Calculated properties

We ran r2SCANh on natrotantite (Ta4Na2O11) and found that its lattice parameter a is 6.197 angstrom and its c-axis length is 36.599 angstrom. In experiments on it, a = 6.198, c = 36.56 Å (293 K, diffraction).